With DFT (PBEsol), we obtain for Fe2P-type Pd₂Ge a unit-cell edge length a of 6.712 angstrom, a cell parameter along the c axis of 3.391 angstrom, a density ρ of 10.75 g/cm^3, a mean nearest-neighbour (NN) spacing of 2.523 angstrom and a shortest nearest-neighbor distance of 2.473 angstrom. Measurements on it find a = 6.712, c = 3.408 Å (Fe2P type) and a density of 10.69 g/cm³ (Fe2P type, X-ray density).

With PBE+D3(BJ), we obtain for a Nb substitutional on Sn (site 2 of 2) in SnSSe (P3m1) (doped with 25% niobium) a unit-cell edge length a of 3.666 angstrom, a cell parameter along the c axis of 11.88 angstrom, an average distance from the impurity site to the 6 nearest atoms of 2.585 angstrom and a relative variation of the volume per atom of -3.802 %.

With DFT (LDA), we obtain for beta-tin silicon (I4₁/amd) a unit-cell edge length a of 4.764 angstrom, a cell parameter along the c axis of 2.623 angstrom, a density ρ of 3.133 g/cm^3, a mean nearest-neighbour (NN) spacing of 2.471 angstrom and a shortest nearest-neighbor distance of 2.471 angstrom. Experiment gives Si (phase not stated) a density of 2.33 g/cm³ (77 K).

With DFT (PBEsol), we obtain for InGaAlP3 (Cm) (under +1.6% of biaxial strain in the (100) plane (on the ordered crystal's own axes)) a unit-cell edge length a of 13.04 angstrom, a unit-cell parameter b of 4.012 angstrom and a cell parameter along the c axis of 5.686 angstrom.

With DFT (PBEsol), we obtain for ZrMoP₂ (Imm2) a unit-cell edge length a of 3.247 angstrom, a unit-cell parameter b of 3.405 angstrom, a cell parameter along the c axis of 11.56 angstrom, a density ρ of 6.475 g/cm^3, a mean nearest-neighbour (NN) spacing of 2.492 angstrom and a shortest nearest-neighbor distance of 2.430 angstrom.

Calculations on a (010) film of TiVS2 (about 12 Å thick (on the ordered crystal's own axes)) with DFT (PBEsol) yield a unit-cell edge length a of 3.256 angstrom, a unit-cell parameter b of 5.884 angstrom, a mean nearest-neighbour (NN) spacing of 2.320 angstrom and a separation of the outermost nuclei along the surface normal of 10.48 angstrom.

Calculations on L12 LaTl₃ with DFT (r2SCAN) yield a unit-cell edge length a of 4.864 angstrom. As measured, it has a = 4.806 Å (experimental value quoted from Gambino et al. 1968).

Calculations on AlBAs2 (R3m) with DFT (PBE) yield a unit-cell edge length a of 3.720 angstrom, a cell parameter along the c axis of 18.73 angstrom, a density ρ of 4.162 g/cm^3, a mean nearest-neighbour (NN) spacing of 2.200 angstrom and a shortest nearest-neighbor distance of 2.090 angstrom.